HSE06@PBE gives cesium silver antimony chloride double perovskite (space group Fm3̄m) (+3.6% biaxial strain parallel to (111)) a calculated direct gap E_g,dir of 3.182 eV.

GW (G0W0 from PBE) gives LiF (space group Fm-3m) a calculated direct gap E_g,dir of 13.53 eV. Measurements on it find a band gap of 14.0 eV (approximate value).

HSE06@PBE gives NaInSe₂ (space group R3̄m) (at p = 4 GPa) a calculated direct gap E_g,dir of 2.151 eV.

mBJ gives rhombohedral aluminum carbide (space group R3̄m) (uniaxial [0001] strain of +2.25%) (remark: doubtful: the run may have ended in a false, metastable or unconverged electronic or spin state) a calculated direct gap E_g,dir of 2.744 eV.

r²SCAN predicts that TiPdSi (space group F4̄3m) has a calculated direct gap E_g,dir of 1.711 eV.

HSE06@PBE gives BaMg2Sb2 (space group P-3m1) (at 3 GPa) a calculated direct gap E_g,dir of 2.158 eV.

HSE gives SiGe (space group Pmma) (-1% biaxial strain in the (001) plane) a calculated direct gap E_g,dir of 1.226 eV.

r²SCAN predicts that HfSiC2 (space group R3m) has a calculated direct gap E_g,dir of 1.596 eV.

SCAN predicts that wurtzite magnesium sulfide has a calculated direct gap E_g,dir of 4.185 eV.

HSE06@PBE gives MgZnO₂ (space group P6̄m2) (uniaxial [11̄00] strain of -1%) a calculated direct gap E_g,dir of 3.831 eV. In experiments on MgZnO2 (alloy, P63mc), the band gap is 4.5 eV (film).

HSE gives GeSi₃ (space group Fmm2) (uniaxial [100] strain of +1%) a calculated direct gap E_g,dir of 0.749 eV.

HSE06@PBE predicts that rock-salt CsH (space group Fm-3m) has a calculated direct gap E_g,dir of 3.124 eV. Experimentally, it has a band gap of 4.4 eV (at zero pressure).

HSE06@PBE gives zinc silicon nitride (space group R3m) (+0.75% biaxial strain parallel to (0001)) a calculated direct gap E_g,dir of 2.102 eV.

GGA-PBE gives gallium phosphide (-0.75% biaxial strain parallel to (001)) a calculated direct gap E_g,dir of 1.532 eV. Experimentally, unstrained GaP (F-43m) has a smallest direct gap of 2.78 eV (298 K, at zone centre).

HSE03 predicts that wurtzite ZnS (space group P63mc) (started as wurtzite) has a calculated direct gap E_g,dir of 3.312 eV. Experimentally, ZnS (P63mc) has a band gap of 3.91 eV (2H, 2 K, gap at Gamma).

PBE0@PBE gives Ga₂AlSb₃ (space group Imm2) a calculated direct gap E_g,dir of 1.702 eV.